GLLB-SC predicts that BaMgF2I2 (Cm, no. 8) has a theoretical smallest direct gap of 4.990 eV.
r2SCAN predicts that a 2D sheet of TiSnSe4 (under an in-plane biaxial strain of +1.5%) has a WF of 6.13 eV.
SevenNet-l3i5 (machine-learned potential) predicts that ordered Ga0.5Al0.5Sb (Pmn2_1, no. 31) has a lowest ω_opt(Γ) (< 0 if imaginary) of 46.96 cm^-1.
PBE+D3(BJ) gives NbSeTe (P3m1, no. 156) a cell volume per atom of 22.8 Å^3/atom.
PBEsol predicts that LaMnGa2 (P4/mmm, no. 123) (-1.2% isotropic strain within the (001) plane) has a cell volume per atom of 18.6 Å^3/atom.
r2SCAN gives Ti2V2Si3Ge (Pm, no. 6) (+1.2% uniaxial deformation along [100]) an electronic density of states near the Fermi level (within about 0.2 eV) of 0.633 states/eV per atom, an E_strain of 1.636 meV atom⁻¹ and a uniaxial stress σ (positive in tension) of 3.150 GPa.
PBE predicts that BaSnF6 (R-3, no. 148) (+1.5% isotropic strain within the (0001) plane) (remark: doubtful: the cell may not be fully relaxed) has a direction-averaged hole mass mh (harmonic mean) of 4.566 m_e, an E_strain of 2.031 meV atom⁻¹ and a half-trace of the in-plane stress tensor (compression negative) of 1.117 GPa.
PBE gives TaW3 (Fm-3m, no. 225) (remark: doubtful: it includes the strain energy of another functional's geometry) an E_form of -0.04 eV atom⁻¹.
PBE predicts that TaMoN2 (P-6m2, no. 187) has an electronic density of states near the Fermi level (within about 0.2 eV) of 0.466 states/eV per atom and an average vF of 4.662 10⁵ m/s.
PBE+D3(BJ) predicts that W3MoSe2Te6 (Pm, no. 6) (-0.5% isotropic strain within the (001) plane) has a unit-cell edge length a of 6.213 Å, a b-axis length of 3.389 Å, a c-axis lattice parameter of 13.38 Å, a ρ of 9.261 g/cm3, a mean nearest-neighbour (NN) spacing of 2.643 Å and a minimum first-shell distance around Te of 2.684 Å.
PBEsol gives Cd2Zn3SeTe4 (R3m, no. 160) (at 1 GPa) a cell volume per atom of 28.7 Å^3/atom.
PET-OMat-S (machine-learned potential) gives LaLuAl2O6 (I-42m, no. 121) (+2.4% isotropic strain within the (100) plane) an E_strain of 14.57 meV atom⁻¹ and a half-trace of the in-plane stress tensor (compression negative) of 8.837 GPa.
PBE gives Ag2AuBi (F-43m) (remark: doubtful: the k-mesh, or the interpolation on it, may be too coarse) an electronic density of states near the Fermi level (within about 0.2 eV) of 0.495 states/eV per atom and an average vF of 6.934 10⁵ m/s.
MACE-MPA-0 (machine-learned potential) gives In4ClSe2S (Cm) a lowest ω_opt(Γ) (< 0 if imaginary) of -59.78 cm^-1.
PET-MAD-S 1.6 (machine-learned potential) gives ScBN2 (P4/mmm, no. 123) a bulk modulus K of 211 GPa.
PBEsol gives ordered Sn0.5Si0.5O2 (Cmmm, no. 65) (+0.5% isotropic strain within the (001) plane) an E_strain of 0.513 meV atom⁻¹ and a half-trace of the in-plane stress tensor (compression negative) of 2.033 GPa.
HSE06 gives double perovskite Cs2CuBiCl6 (Fm-3m) a theoretical bandgap of 2.12 eV.
SevenNet-0 (machine-learned potential) predicts that Hf2SiNb2N5 (Immm, no. 71) has a bulk modulus K of 180 GPa.
PBEsol predicts that rock salt LaP (+1.5% isotropic strain within the (001) plane) (remark: doubtful) has an electronic density of states near the Fermi level (within about 0.2 eV) of 0.106 states/eV per atom.
PBE predicts that Pd2Cu3 (P4/mmm, no. 123) ([110]–[001] shear strain: +1.12%) has a theoretical bandgap of 0.00 eV.
r2SCAN gives Nb2VN3 (C2/m) a cell volume per atom of 10.1 Å^3/atom.
vdW-DF2 predicts that CrNbS2Se2 (P2/m, no. 10) (+2.4% uniaxial deformation along [010]) has a magnetic moment per atom of 0.44 μB per atom.
PBE0 gives zinc blende AlN (+1.6% uniaxial deformation along [111]) a theoretical smallest direct gap of 6.269 eV. Experimentally, AlN (F-43m) has a smallest direct gap of 5.93 eV (film, spectroscopic ellipsometry).
PBEsol predicts that a 2D sheet of CaPb3I8 (under an in-plane biaxial strain of +3%) has a theoretical smallest direct gap of 2.954 eV.
PBE predicts that Sr2TiMoO6 (I4/m, no. 87) (remark: doubtful) has a max. atomic spin moment ms of 0.247 Bohr magnetons.
LDA predicts that AlCu (P-6m2, no. 187) has an electronic density of states near the Fermi level (within about 0.2 eV) of 0.235 states/eV per atom.
PBEsol gives A15 Cr3Ir a cell volume per atom of 12.1 Å^3/atom. In the lab, it shows a volume of 12.85 Å³/atom (diffraction).
PBE gives rock salt GaP an E_form of -0.02 eV atom⁻¹. In experiments on GaP (F-43m), the formation enthalpy is -103 kJ/mol (from red phosphorus, at 298 K, by solution calorimetry in liquid tin).
SCAN gives hexagonal close-packed Zn (at 5 GPa) (remark: doubtful) an average vF of 15.49 10⁵ m/s.
PET-OMat-S (machine-learned potential) gives HfTiO4 (Pc) (+0.75% uniaxial strain along [001]) an E_strain of 0.584 meV atom⁻¹ and a uniaxial stress σ (positive in tension) of 2.243 GPa.
PET-OMAD-S (machine-learned potential) gives InBPAs (P3m1, no. 156) (+1.6% isotropic strain within the (10-10) plane) a cell volume per atom of 19.5 Å^3/atom.
HSE06 predicts that InAlCO (P6_3mc, no. 186) has a theoretical smallest direct gap of 1.322 eV.